Calculated properties

Within DFT-LDA, GeO in Cmce is found to have a hole effective mass m_h* harmonically averaged over directions of 1.413 m_e.
NaLiSiH6 in F-43m was studied in PET-OMAD-S (machine-learned potential) (remark: without LO-TO splitting), where its highest phonon wavenumber at q = 0 (without LO–TO splitting) equals 1865 1/cm.
Within DFT (PBEsol), TaVS5 in Pm (lattice parameters set to TaNbS5 values) is found to have a density of states within about 0.2 eV of the Fermi energy of 0.654 states/eV per atom, a spin polarization around the Fermi energy of 22.50 % and a maximum spin magnetic moment on a single atom of 0.755 Bohr magnetons.
Within DFT (PBE), an atomically thin sheet of PbI2 is found to have a hole effective mass m_h* harmonically averaged over directions of 1.148 m_e.
A sheet of GeS was studied in DFT (PBE), where its ionization energy equals 5.12 eV.
Within PBE0@PBE, a sheet of GaS (on the lattice of GaSe) is found to have a CBM depth below vacuum of 3.73 eV.
CdHgTe2 in R3m was studied in LAK, where its calculated lowest direct bandgap equals 0.282 eV.
Sr3Ru2O7 in I4/mmm was studied in DFT-LDA, where its density of states within about 0.4 eV of the Fermi energy equals 0.609 states/eV per atom, its spin polarization around the Fermi energy equals -6.80 % and its maximum spin magnetic moment on a single atom equals 0.864 Bohr magnetons.
La2ScLuO6 in Pm was studied in r2SCAN meta-GGA, where its conduction-band effective mass equals 3.32 m_e.
Al2O3 in R-3 was studied in DFT (PBE), where its cell volume per atom equals 9.2 Å^3/atom. Experimentally, Al2O3 (R-3c) has a volume of 8.48 Å³/atom (diffraction).
LuNbO4 in P-4m2 (pressure: 12 GPa) was studied in DFT (PBE) (remark: doubtful), where its conduction-band effective mass equals 0.54 m_e.
ε-FeSi-type NiSi was studied in DFT-LDA, where its density of states within about 0.2 eV of the Fermi energy equals 0.327 states/eV per atom.